Ni2VPO7 [Cm], spins parallel
functional: PBEsol
magnetic moment: 0.36 μB/atom

vanadium germanide (V5Ge) [P-62m]
functional: HSE06
calculated band gap: 0.00 eV

LiCu2TaSeS3 [C2]
functional: sX-LDA
calculated band gap: 2.52 eV

hexagonal lithium peroxide [P6_3/mmc], -1.5% (10-10) biaxial strain
functional: PET-MAD-S 1.6 (machine-learned potential)
volume: 7.7 Å³/atom
measured: unstrained LiO (P63/mmc): volume 8.37 Å³/atom (diffraction)

3R-GaAgO2
functional: LDA
remark: doubtful: it includes the strain energy of another functional's geometry
formation energy: -1.50 eV/atom

hafnium cobalt nickel silicide (HfCoNiSi2) [Cccm], -1.2% (001) biaxial strain
functional: AM05
density of states within about 0.2 eV of the Fermi level: 0.605 states/eV per atom

TiW3S6Se2 [R-3m]
functional: PBEsol
remark: doubtful: two programs disagree under PBEsol
reflectance at 589 nm: 30.87 %
extinction coefficient at 589 nm: 1.585
extinction coefficient at 193 nm: 1.869

VPd7 [I4/mmm], +3% biaxial strain in the (110) plane
functional: vdW-DF3-opt2
remark: doubtful: the average over energy may be far from the value at the Fermi level itself, and can even change the other way
density of states within about 0.2 eV of the Fermi level: 1.101 states/eV per atom

Pd2CoSn [F-43m]
functional: HSE06
remark: doubtful: it includes the strain energy of another functional's geometry
formation energy: -0.50 eV/atom

Ta7Fe [Im-3m]
functional: PBEsol+DMFT
largest lasting moment of a d shell in the paramagnet: 0.472 μB
largest instantaneous moment of a d shell: 1.921 μB
mass enhancement of the quasiparticles: 1.109

Hf3Ni3Ge2Si [P-62m], +3.6% biaxial strain in the (10-10) plane
functional: MS-B86bl
density of states within about 0.2 eV of the Fermi level: 0.473 states/eV per atom

C6H2F4O2 [P2_1/c]
functional: PBEsol+D3(BJ)
remark: doubtful
hole mass (harmonic mean over directions): 8.064 m_e